monoclinic strontium aluminate (SrAl2O4) (space group P21), -1.5% (010) biaxial strain, out-of-plane dimension fixed
functional: r²SCAN
mean NN distance: 1.851 Å
smallest first-neighbour distance of oxygen: 1.731 Å
longest O bond length in the first coordination shell: 1.764 Å

C4H9N5 (space group C2/c), -1% biaxial strain in the (001) plane
functional: rVV10
volume: 8.4 Å3/atom
expt.: unstrained C4H9N5 (C2/c): volume = 8.69 Å³/atom (150 K, diffraction)

tetragonal Sr4ZnCdSi4O2S12 (space group P-4)
functional: HSE
K_0: 44 GPa

monoclinic Ta3Ir2PdGaAlIn (space group Pm), +0.75% axial strain in the [001] direction
functional: r²SCAN
cell length a: 7.551 Å
unit-cell parameter b: 2.923 Å
length of lattice vector c: 7.643 Å
theoretical density: 14.16 g cm⁻³
mean NN distance: 2.663 Å
smallest first-neighbour distance of indium: 2.703 Å

PtRhNiAl3 (space group Pmmm)
functional: GGA-PBEsol
computed band-gap energy: 0.00 eV

rhombohedral K2ScTlBr6 (space group R3)
functional: HSE
computed band-gap energy: 4.18 eV

tetragonal UCoGa5 (space group P4/mmm)
functional: HISS
computed band-gap energy: 0.00 eV
expt.: band gap = 0 eV (a metal, no gap)

monoclinic Hf2Pt2Se5Te3 (space group Pm)
functional: PET-OMat-S (machine-learned potential)
remark: doubtful: it includes the strain energy of another functional's geometry
formation energy from the elements: -0.70 eV atom⁻¹

trigonal BaCd2P2 (space group P-3m1), biaxial ε_∥ = +1.5%, (11-20) plane
functional: PET-OMAD-S (machine-learned potential)
volume: 25.3 Å3/atom

trigonal RbAgSiH6 (space group P312)
functional: HSE
formation energy from the elements: 0.10 eV atom⁻¹

tetragonal CaCrCoC2 (space group I-4m2), ↑↑ spin arrangement
functional: HSE
computed band-gap energy: 0.00 eV

Co4Ni3Pd (space group P2/m)
functional: EAM (force field)
K_0: 173 GPa

orthorhombic V2CrSi6 (space group C222)
functional: PET-OMat-S (machine-learned potential)
volume: 12.5 Å3/atom

tetragonal LaCoAs (space group I41md)
functional: HSE
K_0: 105 GPa

TlSe-type InGaSe2 (space group I4/mcm), +1.6% axial strain in the [110] direction
functional: HISS
computed direct gap E_g,dir: 0.461 eV
strain energy E_s: 0.699 meV per atom
uniaxial stress (tension positive): 0.539 GPa

orthorhombic MnNi3Co2 (space group Amm2)
functional: v2-sregTM
magnetization M: 1.33 μB/atom

rhombohedral NaAg2AlCl6 (space group R3), biaxial ε_∥ = +1.6%, (10-10) plane
functional: GLLB-SC
computed direct gap E_g,dir: 5.203 eV

tetragonal Zr2HgGa (space group P4/mmm)
functional: HSE
computed band-gap energy: 0.00 eV

As10Te3 (space group R-3m)
functional: r2SCAN+D3(BJ)
volume: 23.8 Å3/atom

monoclinic Hf2CoSi2 (space group C2/m), biaxial ε_∥ = +3%, (001) plane
functional: r²SCAN
longest Hf bond length in the first coordination shell: 3.459 Å
strain along the (001) plane normal: -1.722 %

CrB2 (space group Cmmm), spins 90° spiral
functional: GGA-PBEsol
magnetization M: 0.00 μB/atom

monoclinic Cd4S3Se (space group Pm)
functional: HSE
m_e*: 0.15 m_e

monoclinic Ga4Se3S (space group Cm), Cm-ordered, unlike-pair fraction 50%
functional: HSE06+D3
computed band-gap energy: 2.08 eV

tetragonal Ba2SeH2 (space group I4/mmm), -1.6% axial strain in the [100] direction
functional: HSE
computed direct gap E_g,dir: 2.914 eV
strain energy E_s: 1.532 meV per atom
uniaxial stress (tension positive): -1.198 GPa